Simulation summary

trisilver phosphate (P-43n, no. 218) / vdW-DF3-opt2 / lattice constant a 6.023 Å [lab value: a = 6.01 Å (H2_1, diffraction)]
KAg2PS4 (I-42m) / MS2 / V/N 23 Å3/atom [lab value: volume 22.56 Å³/atom (diffraction)]
Co<sub>3</sub>Lu (R-3m, no. 166) / r²SCAN / atomization energy per atom 4.75 eV/atom
rock-salt silver monochloride (Fm-3m, no. 225) / BEEF-vdW / V/N 23 Å3/atom [lab value: volume 21.33 Å³/atom (diffraction)]
1T-iron diiodide, geometry from r2SCAN+U with rVV10 dispersion / r2SCAN with its own U and V / spin moment per Fe atom 3.73 μB [lab value: ordered moment 3.7 μB (for Fe)]
ReSi (P213) / GGA-PBE / ΔH<sub>f</sub> -0.3 eV/atom [lab value: formation enthalpy -10.2 kcal/mol (cubic)]
Ga<sub>3</sub>Ge<sub>2</sub>O<sub>10</sub>Pr<sub>3</sub>S<sub>3</sub> (P-62c, no. 190) / PBE+D3 / lattice constant a 10.122 Å / lattice constant c 7.407 Å
full-Heusler InNi<sub>2</sub>Ti / LAK / spin moment per Ni atom 0.53 μB / spin moment per Ti atom 0.05 μB
chalcopyrite CdSiAs2 (I-42d) / B3LYP / total (electronic + ionic) dielectric constant 14
thallium lead triiodide (Cmcm, no. 63) / r2SCAN0 / ΔH<sub>f</sub> -0.8 eV/atom
hexagonal Mn5Si3 (P63/mcm) / r²SCAN / lattice constant a 6.959 Å / lattice constant c 4.821 Å [lab value: a = 6.91, c = 4.814 Å (Mn5Si3 type)]
tetragonal potassium hyperoxide (I4/mmm, no. 139) / vdW-DF-cx / lattice constant a 3.879 Å / lattice constant c 6.685 Å [lab value: a = 4.034, c = 6.699 Å (α)]
Ba(IO3)2·H2O (C2/c) / SCAN / calculated bandgap 4.1 eV
cubic sodium chlorate / r2SCAN+D3 (remark: of the electrons alone, at long wavelengths) / refractive index 1.53 / birefringence Δn 0.000 [lab value: refractive index 1.515 (cubic, at 589 nm, 293 K)]
AuHf (P4/nmm, no. 129) / r²SCAN / atomization energy per atom 5.50 eV/atom
rock-salt rubidium fluoride / LDA (remark: without LO-TO splitting) / highest-frequency Γ mode without LO–TO splitting 172 cm⁻¹ [lab value: highest zone-centre phonon 156 cm⁻¹ (far-infrared reflection)]
BeTe (F-43m) / rVV10 / elastic tensor component C<sub>33</sub> 94.8 GPa / elastic tensor component C<sub>44</sub> 48.8 GPa / elastic tensor component C<sub>66</sub> 48.8 GPa
α-aluminum(III) oxide, based on the r2SCAN crystal structure / CAM-B3LYP / calculated minimum direct band gap 11.58 eV [lab value: band gap 8.8 eV (α (sapphire))]
rhombohedral Sb2Te3 (R-3m), on the r2SCAN+D4 structure / r²SCAN (remark: of the electrons alone, at long wavelengths) / refractive index 6.00 / birefringence Δn 1.69 [lab value: refractive index 9 (trigonal)]
spinel mercury chromium selenide / GGA-PBE / net spin moment 0.9 μB/atom [lab value: saturation moment per atom 0.806 μB (spinel)]
γ-caesium lead triiodide / MS2 / lattice constant a 9.000 Å / unit-cell edge length b 12.518 Å / lattice constant c 8.565 Å [lab value: a = 8.864, b = 12.484, c = 8.578 Å (295 K, diffraction, on the paper's own axes)]
rutile magnesium difluoride / HSE / V/N 11 Å3/atom [lab value: volume 10.87 Å³/atom (diffraction)]
2H-stannic sulfide / MS2 / ΔH<sub>f</sub> -0.5 eV/atom [lab value: formation enthalpy -153.6 kJ/mol (298 K)]
dicobalt boride (I4/mcm, no. 140) / PBE0 / lattice constant a 4.908 Å / lattice constant c 4.310 Å [lab value: a = 5.016, c = 4.22 Å (CuAl2 type, X-ray powder diffraction)]